KCrO3Cl (P21/c): theory against experiment

### Density
| source | value | notes |
|---|---|---|
| r²SCAN | 2.55 g/cm³ | calculated |
| expt. | 2.497 g/cm³ | 312 K |

### Volume
| source | value | notes |
|---|---|---|
| r²SCAN | 18.95 Å³/atom | calculated |
| expt. | 19.11 Å³/atom | 293 K, diffraction |
| expt. | 18.98 Å³/atom | diffraction |